{"formula": "AgGa2AsSe2", "sg": "I-4m2", "xc": "DFT-r2SCAN", "effective mass of electrons [m0]": 0.06}
{"formula": "BeZn2Se2Te", "sg": "P3m1", "xc": "PET-OMat-S+D3(BJ) (machine-learned potential)", "atomic volume [Å3/atom]": 22}
{"formula": "In2Ge2O7", "sg": "Fd-3m", "xc": "DFT-r2SCAN", "atomic volume [Å3/atom]": 10, "observed": "In2Ge2O7 (C2/m): volume 12.54 Å³/atom (diffraction)"}
{"formula": "NbSi", "sg": "Pnma", "xc": "DFT (LDA)", "near-Fermi-level density of states (DOS, window half-width ≈ 0.2 eV) [states/eV per atom]": 0.574}
{"formula": "Mn2CoMoO6", "sg": "R3", "xc": "DFT-PBEsol", "bulk modulus B_0 [GPa]": 239}
{"formula": "Sc2S3", "sg": "R-3c", "case": "+0.8% biaxial strain in the (11-20) plane", "xc": "MACE-MPA-0 (machine-learned potential)", "atomic volume [Å3/atom]": 21}
{"formula": "RbCsAgAu3P2", "sg": "Cm", "xc": "DFT-PBEsol", "remark": "doubtful", "effective mass of electrons [m0]": 0.17}
{"formula": "Rh2PdAl", "sg": "P4/mmm", "xc": "MACE-MPA-0 (machine-learned potential)", "enthalpy of formation [eV per atom]": -0.5}